Calculated properties

Cu3MgO6H6Cl2 [No. 164] / revPBE / calculated band gap: 0.84 eV
hexagonal InTbO3 [No. 185] / r²SCANh (remark: 4f levels left out) / calculated band gap: 3.40 eV
Bi2Ba3TeO9 [No. 165] / r²SCAN+rVV10, corrected for spin-orbit coupling / calculated band gap: 1.74 eV
GdNO5H2 [No. 4], at the r2SCAN+rVV10 geometry / HSE06 / calculated band gap: 5.57 eV
Sr5Nb4O15 [P-3c1] / HSE06 / calculated band gap: 4.47 eV; vs observed: optical gap 4.04 eV (at an unstated temperature, from the onset of diffuse reflectance, on a powder)
α-InCl / HSE06 / calculated band gap: 2.92 eV
CsSbS2 [No. 14], at the r2SCAN+rVV10 geometry / LC-ωPBE / calculated band gap: 7.24 eV
skutterudite IrAs3 / r²SCAN+D3 / calculated band gap: 0.44 eV
Hg3Tl2Te4 [No. 15], at the r2SCAN+rVV10 geometry / r²SCAN with spin-orbit coupling / calculated band gap: 0.84 eV; vs observed: optical gap 0.9 eV (at an unstated temperature)
Bi7O5F11 [C2], on the r2SCAN structure / HISS / calculated band gap: 5.89 eV; vs observed: band gap 4.05 eV (UV-vis diffuse reflectance)
zincblende GaP [No. 216], r2SCAN-optimized structure / LC-ωPBE / calculated band gap: 6.57 eV; vs observed: band gap 2.35 eV (sphalerite, 298 K)
Tl3PS4 [No. 62], at the r2SCAN+rVV10 geometry / HSE06 with spin-orbit coupling / calculated band gap: 2.42 eV; vs observed: band gap 2.2 eV (from P K emission and absorption edges, error 0.3 eV, X-ray emission and absorption)